[GGA-PBE] Y3Sc2AlN6 in P3m1: a-axis lattice constant = 3.301 Å, unit-cell parameter c = 16.03 Å, calculated density = 5.134 g/cc, average nearest-neighbor distance ⟨d_NN⟩ = 2.306 Å
[HSE06@PBE] HfSi2N4 in Pm, fixed GeSi2N4 cell: theoretical E_gap = 3.50 eV
[GGA-PBE] SnGeSi10 in Cm: a-axis lattice constant = 20.56 Å, length of lattice vector b = 3.951 Å, unit-cell parameter c = 6.852 Å, calculated density = 2.988 g/cc, average nearest-neighbor distance ⟨d_NN⟩ = 2.383 Å, conventional unit-cell parameter β = 109.4 deg
[DFT-LDA] CdZnV2O7 in C2: a-axis lattice constant = 6.572 Å, length of lattice vector b = 8.621 Å, unit-cell parameter c = 4.925 Å, calculated density = 4.766 g/cc, average nearest-neighbor distance ⟨d_NN⟩ = 1.773 Å, conventional unit-cell parameter β = 102.0 deg
[GGA-PBEsol] Hf2Zr2NbN5 in R-3m: formation enthalpy = -1.82 eV atom⁻¹
[r²SCAN] VTaO4 in Cmc21 (remark: doubtful): m_h* (harmonic average over directions) = 8.730 m0
[GGA-PBE] CdZn4S4Te in R3m, +2% (0001) biaxial strain: E(ε) − E(0) = 5.741 meV atom⁻¹, mean biaxial stress (tension positive) = 2.107 GPa
[PET-OMat-S (machine-learned potential)] Ba2CuMoSe6 in I4/m: modulus of rigidity (Hill average) = 15.82 GPa, Young's modulus E in the Hill approximation = 42.44 GPa, C11 = 113.3 GPa, C12 = 37.55 GPa, C13 = 25.50 GPa, C33 = 44.77 GPa
[GGA-PBE] AuSn8Sb in C222: formation enthalpy = 0.02 eV atom⁻¹
[r²SCAN] Ag5In4Sn in Cm, -2% (010) biaxial strain: distance from indium to the furthest atom in its first coordination sphere = 3.651 Å, strain along the (010) plane normal = 3.104 %
[PET-MAD-S 1.6 (machine-learned potential)] In2Ga2S3Se in Pm: formation enthalpy = -0.67 eV atom⁻¹
[GGA-PBE] Cr2AlNbSe6 in R3: density of states within about 0.2 eV of the Fermi energy = 0.318 states/eV per atom, spin polarization ratio near the Fermi energy = -55.69 %, maximum site-projected spin moment = 3.083 μ_B
[DFT-LDA] MnSe (manganese selenide) in R-3m: average volume per atom = 18.1 Å³/atom; vs experiment: MnSe (P63mc): volume 24.70 Å³/atom (diffraction)
[GGA-PBEsol] Heusler MnRh2Ge: density of states within about 0.2 eV of the Fermi energy = 0.519 states/eV per atom, Fermi-surface average of v_F = 3.793 10⁵ m/s, spin polarization ratio near the Fermi energy = 7.81 %, maximum site-projected spin moment = 3.588 μ_B
[MACE-MPA-0 (machine-learned potential)] Sr2PbNbO6 in P4/mmm: modulus of rigidity (Hill average) = 51.53 GPa, Young's modulus E in the Hill approximation = 134.4 GPa, C11 = 176.9 GPa, C12 = 100.2 GPa, C13 = 58.41 GPa, C33 = 242.8 GPa
[GGA-PBEsol] Cd2TiGeO6 in R3, fixed Mg2TiGeO6 cell: theoretical lowest direct bandgap = 2.914 eV
[PET-OMat-S (machine-learned potential)] Y3ScHg4 in Im-3m (remark: without LO-TO splitting): highest optical phonon frequency at Γ = 154 cm-1
[GGA-PBEsol] HfTi4S3Se7 in P3m1, biaxially strained by +2.4% in the (0001) plane, cell otherwise fixed: density of states within about 0.4 eV of the Fermi energy = 0.264 states/eV per atom
[r²SCAN] In4GaAlN6 in P3m1: formation enthalpy = -0.36 eV atom⁻¹
[PBE0@PBE] KNaAl2Te4 in I422, -3% axial strain in the [001] direction: theoretical E_gap = 2.69 eV
[GGA-PBEsol] LiBiO3 (lithium bismuthate) in R-3: formation enthalpy = -1.28 eV atom⁻¹
[PBEsol+D3(BJ)] Cs4Au6S5 in P31m, +4.5% (0001) biaxial strain (remark: doubtful: it relaxed to a cell whose proportions differ from the given one's by over 8%): m_h* (harmonic average over directions) = 1.256 m0, E(ε) − E(0) = 12.99 meV atom⁻¹, mean biaxial stress (tension positive) = 1.633 GPa
[GGA-PBEsol] Pd5AlI2, two-dimensional (2D) nanosheet, uniaxially strained in-plane by -1.5%, normal to a shortest lattice vector: E(ε) − E(0) = 1.190 meV atom⁻¹, σ_2D (uniaxial, tensile positive) = -1.217 N/m
[GGA-PBE] AlF3 in Pm-3m, +3% uniaxial strain along [001] (remark: without LO-TO splitting): highest optical phonon frequency at Γ = 638 cm-1